DFT results

| compound | symmetry | system | functional | remark | result | measured |
|---|---|---|---|---|---|---|
| B1 zinc(II) oxide | - | N atom occupying an O lattice site, 25% N | optB88-vdW | doubtful: the cells may be in different spin or electronic states, so their differences needn't come from the stated change | calculated maximum gap around the Fermi energy 0.703 eV | undoped ZnO (phase not stated): band gap 3.2 eV (probably optical gap) |
| CaSn2O4 | Imma | - | HSE | - | calculated maximum gap around the Fermi energy 2.482 eV; calculated electronic gap between occupied and empty levels 2.482 eV | - |
| HgZn2SeTe2 | I-4m2 | neutral Te vacancy, 30-atom cell | LAK | - | calculated maximum gap around the Fermi energy 1.017 eV; calculated electronic gap between occupied and empty levels 1.017 eV | - |
| trigonal BaMnS2O8 | No. 150 | neutral native Mn interstitial, 36-atom cell | HSE | - | calculated maximum gap around the Fermi energy 3.307 eV; calculated electronic gap between occupied and empty levels 0.489 eV; cell spin magnetic moment 18 μB; maximum site-projected spin moment 4.260 μB | - |
| rhombohedral Al4C3 | R-3m | V substituting for Al (4-fold site), 1 in 36 | AM05 | doubtful | calculated maximum gap around the Fermi energy 1.145 eV | undoped Al4C3 (R-3m): band gap 2.0 eV (approximate value) |
| clinoenstatite-type magnesium metagermanate | - | B atom occupying a Ge lattice site, 25% B | r²SCAN | - | calculated maximum gap around the Fermi energy 2.873 eV; calculated electronic gap between occupied and empty levels 1.017 eV | undoped MgGeO3 (Pbca): optical gap 5.68 eV (polycrystal, 295 K, diffuse reflectance) |
| monoclinic TlIn5S6 | No. 11 | Zn atom occupying a Tl lattice site, 1 in 4 | HSE | - | calculated maximum gap around the Fermi energy 1.513 eV; calculated electronic gap between occupied and empty levels 0.000 eV | - |
| rhombohedral calcium tin oxide (CaSnO3) | No. 148 | Ir atom occupying a Ca lattice site, 1 in 8 | optB88-vdW | doubtful | calculated maximum gap around the Fermi energy 1.556 eV | undoped CaSnO3 (R-3): band gap 4.4 eV (powder, optical absorption) |
| Ga3AlSe2S2 | P3m1 | - | HISS | - | calculated maximum gap around the Fermi energy 2.278 eV; calculated electronic gap between occupied and empty levels 2.278 eV | - |
| monoclinic copper(II) pyroarsenate (Cu2As2O7) | No. 15 | - | B3PW91 | not the ground state | calculated maximum gap around the Fermi energy 3.112 eV; calculated electronic gap between occupied and empty levels 3.112 eV; maximum site-projected spin moment 0.759 μB | - |
| trigonal Mg3CdZn4O8 | No. 156 | neutral vacant O site (site 6 of 8), 48-atom cell | DD-RSH-CAM | - | calculated maximum gap around the Fermi energy 3.455 eV; calculated electronic gap between occupied and empty levels 3.455 eV | - |
| BaTiV2O8 | C2/m | N substituting for O (site 1 of 3), 1 in 32 | HISS | - | calculated maximum gap around the Fermi energy 2.843 eV; calculated electronic gap between occupied and empty levels 2.843 eV; cell spin magnetic moment 1 μB; maximum site-projected spin moment 0.690 μB | - |
| rhombohedral Sb2Te3 | R-3m | Cr substituting for Sb, 1 in 14 | M05-2X | - | calculated maximum gap around the Fermi energy 2.099 eV; calculated electronic gap between occupied and empty levels 2.099 eV; cell spin magnetic moment 3 μB; maximum site-projected spin moment 3.574 μB | undoped Sb2Te3 (R-3m): band gap 0.28 eV |
| monoclinic Se2Cl | No. 12 | - | HSE06+D3(BJ) | - | calculated maximum gap around the Fermi energy 1.562 eV; calculated electronic gap between occupied and empty levels 1.562 eV | - |
| chalcopyrite AIS | No. 122 | Nb atom occupying an In lattice site, 1 in 10 | HSE | - | calculated maximum gap around the Fermi energy 0.806 eV; calculated electronic gap between occupied and empty levels 0.497 eV; cell spin magnetic moment 2 μB; maximum site-projected spin moment 1.237 μB | undoped AgInS2 (I-42d): band gap 1.87 eV (300 K) |
| rhombohedral CdZn3S3Te | No. 160 | neutral native Zn interstitial, 32-atom cell | HSE | - | calculated maximum gap around the Fermi energy 2.403 eV; calculated electronic gap between occupied and empty levels 2.403 eV | - |
| HfGeO4 | C2/c | B substituting for Ge, 1 in 4 | DD-RSH-CAM | - | calculated maximum gap around the Fermi energy 4.787 eV; calculated electronic gap between occupied and empty levels 0.000 eV; cell spin magnetic moment 1 μB; maximum site-projected spin moment 0.328 μB | - |
| In2GaP3 | R3 | Si substituting for In (site 2 of 2), 1 in 16 | HSE | - | calculated maximum gap around the Fermi energy 1.577 eV; calculated electronic gap between occupied and empty levels 0.000 eV | - |
| orthorhombic In4Ga3Sb7 | No. 44 | Al atom occupying an In lattice site (site 1 of 4), 1 in 8 | HISS | - | calculated maximum gap around the Fermi energy 0.884 eV; calculated electronic gap between occupied and empty levels 0.884 eV | - |
| rhombohedral Cd3Zn4Se7 | No. 146 | - | DD-r2SCANH | - | calculated maximum gap around the Fermi energy 2.314 eV; calculated electronic gap between occupied and empty levels 2.314 eV | - |
| monoclinic Ga5Al3P8 | No. 8 | neutral vacant Ga site (site 1 of 5), 32-atom cell | LDA | doubtful: the moment doesn't fit the electron count, so bands are partly filled on this k-mesh | calculated maximum gap around the Fermi energy 1.032 eV; calculated electronic gap between occupied and empty levels 0.000 eV | - |
| tetragonal BeZn3Te4 | No. 121 | Sb atom occupying a Te lattice site, 1 in 16 | r²SCAN | - | calculated maximum gap around the Fermi energy 1.961 eV; calculated electronic gap between occupied and empty levels 0.000 eV | - |
| β-ytterbium borate | - | Ga atom occupying a B lattice site, 1 in 8 | DSH | 4f levels left out | calculated maximum gap around the Fermi energy 8.268 eV; calculated electronic gap between occupied and empty levels 8.268 eV | - |
| hexagonal GaAl2P3 | No. 186 | Sb atom occupying a P lattice site (next to 4 Al), 1 in 18 | MN12-SX | - | calculated maximum gap around the Fermi energy 1.974 eV; calculated electronic gap between occupied and empty levels 1.974 eV | - |